First-principles data

KGaTe2 (potassium gallium telluride) (space group #122) | mBJ | computed band-gap energy 2.18 eV
RbGaPH (space group #186), using the RbAlPH cell parameters | DFT-r2SCAN | computed band-gap energy 2.14 eV
BeAu2Br4 (space group I-42m) | DFT-HSE06 | computed band-gap energy 2.29 eV
rock-salt InP, (110) biaxial strain, ε = -1% | SCAN | computed band-gap energy 0.00 eV; vs experiment: unstrained InP (zincblende, F-43m): band gap = 1.42 eV (0 K)
Sr2IrRhN2 (strontium iridium rhodium nitride) (space group #47) | DFT-HSE06 | computed band-gap energy 0.00 eV
MgSc2GeO6 (space group #146), using the MgSc2SnO6 cell parameters | DFT-HSE06 | computed band-gap energy 5.52 eV
zinc-blende CdS, strained +1.5% in shear between [110] and [001] | r2SCAN0 | computed band-gap energy 3.00 eV; vs experiment: unstrained CdS (sphalerite, F-43m): band gap = 2.42 eV (298 K)
Bi2S2Se (space group #71) | DFT-PBEsol | computed band-gap energy 0.74 eV
wurtzite BP, +1% axial strain in the [11-20] direction | GFN1-xTB (tight binding) | computed band-gap energy 2.50 eV; vs experiment: unstrained BP (adamantine, F-43m): band gap = 2.0 eV (300 K)
orthorhombic Cu3Ge, (001) biaxial strain, ε = -0.75% | DFT-HSE06 | computed band-gap energy 0.00 eV
HgZnSSe (space group P63mc) | N12-SX | computed band-gap energy 1.25 eV
Cu2GeS3 (space group #44) | DFT-HSE06 (remark: doubtful) | computed band-gap energy 0.75 eV; vs experiment: Cu2GeS3 (Cc): band gap = 1.65 eV (powder, 295 K, quantum-efficiency edge)
intermetallic NiAuPb2 (space group #164), biaxially strained by -3.6% in the (10-10) plane, cell otherwise fixed | N12-SX | computed band-gap energy 0.00 eV
HgGaF4 (mercury gallium fluoride) (space group #2) | RS-DDH | computed band-gap energy 4.28 eV
4H-SiC (space group #186), (11-20) biaxial strain, ε = -0.5% | DFT-r2SCAN | computed band-gap energy 2.58 eV; vs experiment: unstrained SiC (4H, P63mc): band gap = 3.26 eV (below 5 K)
Ru2O3 (space group C2/c), on the lattice of Nb2O3 | DFT-HSE06 | computed band-gap energy 0.00 eV
ordered Si0.5Ge0.5S2 (space group #88) | r2SCAN+D3(BJ) | computed band-gap energy 1.46 eV
SrSnS2 (strontium tin sulfide) (space group #166) | DFT-HSE06 | computed band-gap energy 1.91 eV
SbNS2F6 (space group #12) | DD-PBE0 | computed band-gap energy 5.15 eV
BaBe2As2 (barium beryllium arsenide) (space group #139) | DFT (LDA) | computed band-gap energy 0.00 eV
SrAg4Sb2 (strontium silver antimonide) (space group #166), +1% axial strain in the [11-20] direction | DFT-PBEsol | computed band-gap energy 0.00 eV
Al3BP3Sb (space group P3m1) | N12 | computed band-gap energy 0.00 eV
intermetallic NbRuBi (space group #216) | r2SCANh | computed band-gap energy 1.15 eV
cubic ZnO2, biaxially strained by -4.5% in the (001) plane, cell otherwise fixed | DD-r2SCANH | computed band-gap energy 5.93 eV; vs experiment: ZnO2 (Pa-3): band gap = 4.5 eV (nanostructure, optical measurement)
intermetallic Mo3AlNi2 (space group #156) | DFT-HSE06 | computed band-gap energy 0.00 eV
SbGeSi6 (space group #146) | DFT-HSE06 | computed band-gap energy 0.00 eV
WAlO4 (tungsten aluminum oxide) (space group #12), strained +3% in shear between [100] and [010] | r2SCAN+SOC | computed band-gap energy 1.38 eV
Ga2Al2BN5 (space group R3m) | DFT-PBEsol | computed band-gap energy 2.49 eV
CsKSe (cesium potassium selenide) (space group #216), using the CsKS cell parameters | MS2 | computed band-gap energy 2.46 eV
SrPdCuGe2 (strontium palladium copper germanide) (space group #119), under an applied pressure of 8 GPa | DFT-HSE06 | computed band-gap energy 0.00 eV
CoAlSi (cobalt aluminum silicide) (space group #11) | AM05 | computed band-gap energy 0.00 eV
intermetallic ZrPd2Sn (space group #194) | optB88-vdW | computed band-gap energy 0.00 eV